* ScAlBr6 [C2]: r²SCAN formation enthalpy -1.60 eV per atom
* Hg3Sb2Se6 [I-43m]: r2SCAN+rVV10 cell volume per atom 31.9 Å³/atom
* Y-Pd-Ga compound YPdGa [Pnma]: r²SCAN formation enthalpy -0.94 eV per atom
* lanthanum mercury iodide LaHgI5 [C2/m]: a calculation of effective masses (r2SCAN on HSE06+D3's structure, without spin-orbit coupling) direction-averaged hole mass 1.18 m₀, electron DOS mass 1.08 m₀, lightest principal electron mass 0.72 m₀, heaviest principal electron mass 8.04 m₀, vertical energy gap from the conduction band edge to the next band up 0.59 eV, valence-band DOS effective mass 3.56 m₀
* ZrTi4C2N3 [R-3m]: GGA-PBEsol density ρ 5.76 g/cm³, total density of states (TDOS) at EF 0.33 per eV per atom
* potassium lanthanum fluoride KLaF4 [P4/mmm]: r2SCAN, of the electrons alone, at long wavelengths refractive index n 1.491, birefringence 0.052
* LaBr3(ClO2)2 [P2/m]: derived from perturbation theory for the dielectric response (r2SCAN) in-plane birefringence 0.813
* (NO)(PF6) [R3]: optB86b-vdW net magnetic moment μ 0.00 Bohr magnetons per atom
* Ca-Pd-Sn compound CaPd2Sn2 [P-4m2], wavelength: 633, thickness: 10: PBEsol, from the optical spectrum Drude plasma frequency 4.72 eV
* O-form P2O5: HSE clamped-ion dielectric permittivity ε(∞) 2.33, lowest optical phonon frequency ω_opt(Γ) 81 cm⁻¹, maximum zone-center phonon frequency with LO-TO splitting 1433 cm⁻¹
* barium hafnium sulfide Ba3HfS5 [I4/mcm]: an independent-particle absorption spectrum (r2SCAN+rVV10, shifted to HSE06's gap) birefringence Δn at 589 nm 0.149, refractive index at a wavelength of 589 nm 2.60, calculated blueshift of the optical absorption onset from the electronic band gap 0.00 eV
* RbLiHg2Sb2 [P-3m1]: r²SCAN net magnetic moment μ 0.00 Bohr magnetons per atom
* Cs-Au-Ga compound CsAu2Ga [R-3m]: r²SCAN formation enthalpy -0.29 eV per atom
* Li2MgPt [F-43m]: GGA-PBE cell volume per atom 15.5 Å³/atom
* LiAsH2 [P-421m]: r2SCAN+rVV10 net magnetic moment μ 0.00 Bohr magnetons per atom
* CdAlCl4 [P-1]: HSE06+D3 net magnetic moment μ 0.00 Bohr magnetons per atom
* scandium zinc phosphide ScZn3P3 [R3m]: r²SCAN formation enthalpy -0.67 eV per atom
* κ-Al2O3: r²SCAN maximum longitudinal piezoelectric constant e33 0.96 C/m2, maximum longitudinal piezoelectric strain coefficient 3.3 pC/N, highest longitudinal piezoelectric g constant 31.4 mV m/N, max. piezoelectric shear coefficient d_shear 4.1 pC/N, piezoelectric d coefficient for hydrostatic loading 1.1 pC/N, maximum electromechanical coupling coefficient k_t² 2.3 %
* terbium copper sulfide TbCuS2 [P21/c]: r²SCAN largest principal value of the r2SCAN BTE lattice thermal conductivity tensor at room temperature 2.32 W/m-K, phonon MFP at 50% of cumulative κL at room temperature from the Boltzmann transport equation with r2SCAN 39.5 nm, average LTC at room temperature excluding isotope scattering, from r2SCAN Boltzmann transport calculations 2.06 W/m-K, 4ph scattering rate Γ_4ph normalised by the total rate for heat-carrying modes at room temperature (BTE with r2SCAN force constants) 16 %
* manganese titanium sulfide Mn2TiS6 [P-3m1]: r2SCAN+rVV10 conduction-band effective mass 0.76 m₀
* CdInGaS4 [R3m]: r2SCAN+rVV10 density ρ 4.38 g/cm³, decomposition energy ΔEd (compound minus competing phases) 87 meV/atom, E_coh 3.50 eV per atom [expt.: CdInGaS4 (hexagonal): density 4.19 g/cm³ (calculated from X-ray cell)]
* Tb2NiAsP [P63/mmc]: r²SCAN (remark: 4f levels left out) calculated band gap 0.00 eV
* Hg2Br [C2/m]: r2SCAN+D4 net magnetic moment μ 0.00 Bohr magnetons per atom
* lithium platinum boride Li5Pt3B [P-62m]: r²SCAN formation enthalpy -0.54 eV per atom
* Rb2PtS2 [Immm], temperature: 300, bands: hse06, carriers: holes, doping: 19: AMSET (r2SCAN's bands fitted to HSE06's, with spin-orbit coupling) AMSET hole mobility along the second-best axis at room temperature 2 cm2/V·s, polar optical phonon (POP) fraction of intrinsic hole scattering at room temperature 97 %, μp from AMSET at room temperature and 10¹⁹ holes/cm³ 8 cm2/V·s, AMSET electrical conductivity at room temperature for a hole concentration of 10¹⁹ cm⁻³ 12 S/cm, thermoelectric power from AMSET for 10¹⁹ holes/cm³ at room temperature 451 uV/K
* rhodium selenide Rh3Se8 [R-3]: r²SCAN cell volume per atom 19.8 Å³/atom [expt.: volume 19.29 Å³/atom (diffraction)]
* Os-Ta-Ga compound Os2TaGa [Fm-3m]: r2SCAN with spin-orbit coupling E_inv (r2SCAN, negative for inverted bands) 0.53 eV
* potassium chromium telluride KCrTe2 [R-3m]: r²SCAN maximum eigenvalue of the hole effective-mass tensor 4.37 m₀, VB1–VB2 splitting at the VBM 0.00 eV, minimum energy separation to the next conduction band for states near the CBM 0.58 eV, minimum splitting between the top two valence bands near the VBM 0.00 eV
* potassium beryllium fluoride K3Be2F7 [P21/c]: HSE calculated Eg (direct) 9.03 eV
* calcium zinc arsenide CaZn2As2 [P-3m1]: HSE clamped-ion dielectric permittivity ε(∞) 10.22, lowest optical phonon frequency ω_opt(Γ) 74 cm⁻¹, maximum zone-center phonon frequency with LO-TO splitting 248 cm⁻¹
* AcAgPo2 [P21/c]: r²SCAN density ρ 9.03 g/cm³, decomposition energy ΔEd (compound minus competing phases) 42 meV/atom, E_coh 3.70 eV per atom
* Ca2YO3 [C2/m]: r2SCAN, from the optical spectrum Drude plasma frequency 4.66 eV